With r2SCAN meta-GGA, we obtain for SbNO (Cc) (remark: without LO-TO splitting) a top zone-centre optical mode of 887 1/cm. Calculations on Ti₂PtNiGe₂ (R3m) (-2% uniaxial strain along [0001]) with r2SCAN meta-GGA (remark: without LO-TO splitting) yield a top zone-centre optical mode of 306 1/cm. Calculations on Zr₂N₂Se (P6₃/mmc) (+0.5% biaxial strain in the (0001) plane) with HISS (remark: without LO-TO splitting) yield a top zone-centre optical mode of 703 1/cm. With r2SCAN meta-GGA, we obtain for TaPt (Cmcm) (remark: without LO-TO splitting) a top zone-centre optical mode of 189 1/cm. With HSE06 hybrid DFT, we obtain for W₂SO₅ (P4mm) (+1% biaxial strain in the (110) plane) (remark: without LO-TO splitting) a top zone-centre optical mode of 1080 1/cm. With DFT (PBEsol), we obtain for Re₃N (P6̄m2) (remark: without LO-TO splitting) a top zone-centre optical mode of 535 1/cm. Calculations on Ti₃InN (Pm3̄m) (+2% biaxial strain in the (001) plane, other dimensions held) with PET-OMat-S (machine-learned potential) (remark: without LO-TO splitting) yield a top zone-centre optical mode of 545 1/cm. Calculations on TiMo₆ (R3̄m) with PET-OMat-S (machine-learned potential) (remark: without LO-TO splitting) yield a top zone-centre optical mode of 273 1/cm. With PET-OMat-S+D3(BJ) (machine-learned potential), we obtain for Hg3Zn3Se4Te2 (Cm) (at 2 GPa) (remark: without LO-TO splitting) a top zone-centre optical mode of 222 1/cm. With DFT (PBEsol), we obtain for Be2CuGaS4 (I-42m) (remark: without LO-TO splitting) a top zone-centre optical mode of 561 1/cm. With DFT (PBEsol), we obtain for Ti3Ag (Pm-3n) (-3% biaxial strain in the (001) plane) (remark: without LO-TO splitting) a top zone-centre optical mode of 318 1/cm. Experiment gives unstrained Bi2Se3 (rhombohedral, R-3m) a highest zone-centre phonon of 174 cm⁻¹ (Raman spectroscopy). With r2SCAN+D3(BJ), we obtain for alpha-Bi₂Se₃ (-4.5% uniaxial strain along [0001], other dimensions held) (remark: without LO-TO splitting) a top zone-centre optical mode of 186 1/cm. With r2SCAN+D3(BJ), we obtain for alpha-As₂Se₃ (-2% uniaxial strain along [001]) (remark: without LO-TO splitting) a top zone-centre optical mode of 286 1/cm. With DFT (PBEsol), we obtain for LaRhGa₆ (P4/mmm) (remark: without LO-TO splitting) a top zone-centre optical mode of 261 1/cm. Calculations on ordered Sn₀.₁₂₅Ge₀.₁₂₅Si₀.₇₅ (Pmm2) (at 4 GPa) with DFT (PBEsol) (remark: without LO-TO splitting) yield a top zone-centre optical mode of 500 1/cm. With DFT (PBEsol), we obtain for BaInSi₂Ge (Imm2) (remark: without LO-TO splitting) a top zone-centre optical mode of 282 1/cm.